Simulation summary

According to r2SCAN+rVV10, ClF3Sn (P4/nmm) has a formation energy from the elements of -2.31 eV per atom.

According to DFT-PBEsol, C15 CaNi2 has a formation energy from the elements of -0.18 eV per atom.

According to r2SCAN+U, Ca2CrTaO6 (P21/c) has a formation energy from the elements of -3.20 eV per atom.

At the DFT-PBE level, MnPd2Zn (I4/mmm) shows a formation energy from the elements of -0.41 eV per atom.

According to DFT-r2SCAN, CaKSb (Pnma) (no spin) has a formation energy from the elements of -0.99 eV per atom.

According to DFT-r2SCAN, MnAcO3 (Pm-3m) has a formation energy from the elements of -3.02 eV per atom.

According to HSEsol, As2Cd2Ra (P-3m1) has a formation energy from the elements of -0.69 eV per atom.

According to DFT-r2SCAN, Al5Mn3 (I4/mmm) has a formation energy from the elements of -0.28 eV per atom.

According to DFT-PBE, CeLi2N2 (P-3m1) has a formation energy from the elements of -0.96 eV per atom.

At the DFT-r2SCAN level, GdNi5 (P6/mmm) shows a formation energy from the elements of -0.27 eV per atom. Experiment gives it a formation enthalpy of -165 kJ/mol, or -0.285 eV/atom (powder, direct synthesis calorimetry).

According to DFT-r2SCAN, Cs2NiPSb (P21/m) has a formation energy from the elements of -0.51 eV per atom.

At the DFT-r2SCAN level, LiPd2V (I4/mmm) shows a formation energy from the elements of -0.26 eV per atom.

According to DFT-PBE, B12Fe2V5 (Immm) has a formation energy from the elements of -0.68 eV per atom.

At the DFT-r2SCAN level, cubic magnesium phosphide shows a formation energy from the elements of -0.82 eV per atom. As measured, it has a formation enthalpy of -464.42 kJ/mol (298 K).

According to DFT-r2SCAN, BaBr3Rb (Pnma) has a formation energy from the elements of -2.32 eV per atom.

At the r2SCAN+U level, CsCoO2 (Cmce) shows a formation energy from the elements of -1.41 eV per atom.